Computed values

Compound & Symmetry & System & experiment & Functional & Computed band gap [eV] \\
\hline
FrLi₃S₂ & No. 164 & - & - & DFT-HSE06 & 3.5 \\
K₄Pd₂S₅O & No. 8 & - & - & DFT-HSE06 & 1.4 \\
AuCaSb & No. 216 & - & - & DFT-HSE06 & 0.0 \\
HfPt₄S₁₀ & No. 12 & at the lattice parameters of HfSn₄S₁₀ & - & DFT-HSE06 & 1.8 \\
CsAlS2 & C2/c & +2.4% uniaxial strain along [010] & - & rev-vdW-DF2 & 3.3 \\
CuAsTe & No. 164 & - & - & DFT-HSE06 & 0.0 \\
silicon phosphide & No. 166 & - & SiP (Cmc21): band gap 1.71 eV & GW (G0W0 from r2SCAN) & 1.2 \\
MoSnS2Se2 & P-6m2 & - & - & HSE06+D3(BJ) & 0.0 \\
indium monoselenide & No. 12 & under biaxial strain of +1.5% in the (100) plane & unstrained InSe (phase not stated): band gap 1.26 eV (direct) & HSE06+D3 & 1.7 \\
TaRh₂ & No. 65 & under biaxial strain of +1.6% in the (001) plane & - & DFT-HSE06 & 0.0 \\
ordered Si₀.₅Sn₀.₅ & No. 166 & - & - & DFT-HSE06 & 0.0 \\
zirconium monotelluride & No. 187 & under uniaxial strain of +1.5% in the [112̄0] direction & - & N12-SX & 0.0 \\
MgHf₂O₅ & No. 63 & - & - & TM & 4.7 \\
silver lanthanum molybdate & No. 82 & under biaxial strain of +1.5% in the (001) plane & - & DFT-PBEsol & 2.4 \\
ordered LiTe₀.₂₅S₀.₇₅ & No. 1 & - & - & evGW0@r2SCAN & 3.2 \\
BaAu2P4 & Immm & on the lattice of BaNi2P4 & - & DFT-r2SCAN & 0.0 \\